{"compound": "tetragonal AuAg", "space_group": "P4/mmm, #123", "method": "DFT (LDA)", "density of states within about 0.2 eV of the Fermi level [states/eV per atom]": 0.229, "mean Fermi velocity [10⁵ m/s]": 12.02}
{"compound": "rhombohedral ScGaAl2N4", "space_group": "R3m, #160", "method": "DFT-PBEsol", "elastic Debye temperature [K]": 880.4}
{"compound": "CrB-type TaB", "method": "DFT-PBE", "volume [Å³/atom]": 11.4, "measured": "volume = 11.21 Å³/atom (diffraction)"}
{"compound": "MgS", "space_group": "P63mc", "method": "PET-OMAD-S (machine-learned potential)", "bulk modulus [GPa]": 56, "measured": "MgS (Fm-3m): bulk modulus = 78.9 GPa"}
{"compound": "SrPt2", "space_group": "Fd-3m", "method": "DFT (r2SCAN)", "volume [Å³/atom]": 19.9}
{"compound": "tetragonal CdAs2", "space_group": "I4122, #98", "system": "-2.4% (001) biaxial strain", "method": "DFT-PBEsol", "volume [Å³/atom]": 24.0}
{"compound": "wurtzite CdS", "space_group": "P63mc", "system": "at 3 GPa", "method": "DFT-PBEsol", "bulk modulus [GPa]": 75, "measured": "CdS (P63mc) at ambient pressure: bulk modulus = 62 GPa"}
{"compound": "ZnTe", "method": "DFT-PBEsol", "mean lattice thermal conductivity at 300 K [W/(m K)]": 22.27, "mean lattice thermal conductivity at 300 K with a single isotope of each element [W/(m K)]": 23.56, "measured": "thermal conductivity = 0.18 W/(cm K) (300 K, lattice part)"}
{"compound": "GaAs", "system": "+1.5% shear, axes [110] and [001]", "method": "mBJ", "electron effective mass [m_e]": 0.08, "measured": "unstrained GaAs (zincblende, F-43m): electron mass = 0.068 m_e (300 K)"}
{"compound": "tetragonal Hf2Ge", "space_group": "I4/mcm, #140", "system": "+1.5% (001) biaxial strain", "method": "DFT (r2SCAN)", "density of states within about 0.2 eV of the Fermi level [states/eV per atom]": 0.358, "mean in-plane stress, positive in tension [GPa]": 4.105}
{"compound": "rhombohedral LiAg", "space_group": "R-3m, #166", "method": "PET-OMAD-S (machine-learned potential)", "shear modulus (Hill average) [GPa]": 14.49, "Young's modulus (Hill average) [GPa]": 39.50, "elastic constant C11 [GPa]": 51.88, "elastic constant C12 [GPa]": 46.02, "elastic constant C44 [GPa]": 35.47, "highest zone-centre vibration of the computed cell [cm⁻¹]": 373.9}
{"compound": "cubic Ti3InN4", "space_group": "Pm-3m, #221", "method": "PET-OMAD-S (machine-learned potential)", "bulk modulus [GPa]": 250}
{"compound": "tetragonal NaAlSi", "space_group": "P4/nmm, #129", "method": "PET-OMAD-S (machine-learned potential)", "remark": "without LO-TO splitting", "highest zone-center phonon [cm-1]": 393}
{"compound": "tetragonal NaZnP", "space_group": "P4/nmm, #129", "method": "PET-OMAD-S (machine-learned potential)", "remark": "without LO-TO splitting", "highest zone-center phonon [cm-1]": 296}
{"compound": "antifluorite Rb2Se", "system": "+1.5% (001) biaxial strain", "method": "DFT (r2SCAN)", "volume [Å³/atom]": 44.3, "measured": "unstrained Rb2Se (Fm-3m): volume = 42.97 Å³/atom (diffraction)"}
{"compound": "zinc-blende BP", "space_group": "F-43m", "method": "DFT-PBE", "bulk modulus [GPa]": 162, "measured": "bulk modulus = 173 GPa"}
{"compound": "trigonal PtCuAl", "space_group": "P3m1, #156", "method": "SevenNet-0 (machine-learned potential)", "volume [Å³/atom]": 14.3}
{"compound": "cubic ZrN", "method": "rev-vdW-DF2", "remark": "without LO-TO splitting", "highest zone-center phonon [cm-1]": 494}
{"compound": "rhombohedral HfTiC", "space_group": "R3m, #160", "method": "DFT-PBE", "formation energy [eV/atom]": -0.69}
{"compound": "C15 CaNi2", "space_group": "Fd-3m, #227", "method": "DFT (r2SCAN)", "formation energy [eV/atom]": -0.12}
{"compound": "tetragonal VMoC", "space_group": "I-4m2, #119", "method": "DFT (r2SCAN)", "density of states within about 0.2 eV of the Fermi level [states/eV per atom]": 0.700, "shear modulus (Hill average) [GPa]": 117.7, "Young's modulus (Hill average) [GPa]": 299.4, "elastic constant C11 [GPa]": 537.8, "elastic constant C12 [GPa]": 123.0, "elastic constant C13 [GPa]": 139.6}
{"compound": "tetragonal Hf2TiZrN4", "space_group": "I-4m2, #119", "method": "DFT-PBEsol", "resistivity at 300 K [μΩ cm]": 18.4}
{"compound": "ZnSiN2", "space_group": "R3m", "system": "+1.5% biaxial strain in the (0001) plane", "method": "GW (G₀W₀@PBE)", "theoretical band gap [eV]": 1.75}
{"compound": "AlB2N3", "space_group": "I-4m2", "system": "+1% biaxial strain in the (100) plane, other dimensions held", "method": "DFT (LDA)", "theoretical band gap [eV]": 2.97}
{"compound": "marcasite-type FeSe2", "space_group": "Pnnm, #58", "system": "-1.2% (100) biaxial strain", "method": "WC", "energy relative to the unstrained cell [meV/atom]": 4.550, "mean in-plane stress, positive in tension [GPa]": -3.786}
{"compound": "tetragonal ordered Mg0.5Hg0.5S", "space_group": "P-4m2, #115", "system": "-1% (001) biaxial strain", "method": "DFT (r2SCAN)", "hole mass (harmonic mean over directions) [m_e]": 0.422, "energy relative to the unstrained cell [meV/atom]": 0.768, "mean in-plane stress, positive in tension [GPa]": -0.491}
{"compound": "C49-TiSi2", "method": "DFT-PBEsol", "remark": "without LO-TO splitting", "highest zone-center phonon [cm-1]": 467}
{"compound": "antifluorite Na2Se", "space_group": "Fm-3m, #225", "system": "+1% (001) biaxial strain", "method": "r²SCAN+D3(BJ)", "energy relative to the unstrained cell [meV/atom]": 0.682, "mean in-plane stress, positive in tension [GPa]": 0.550}
{"compound": "ScInGaN3", "space_group": "P3m1", "method": "rSCAN", "volume [Å³/atom]": 11.1}
{"compound": "CoNiSi4", "space_group": "R-3m", "method": "LDA (VWN)", "density of states within about 0.2 eV of the Fermi level [states/eV per atom]": 0.183}
{"compound": "B1 CsBr", "method": "DFT (r2SCAN)", "volume [Å³/atom]": 49.0}
{"compound": "tetragonal ordered Ge0.75Si0.25", "space_group": "P-4m2, #115", "system": "-3% (001) biaxial strain", "method": "DFT-PBEsol", "bulk modulus [GPa]": 88}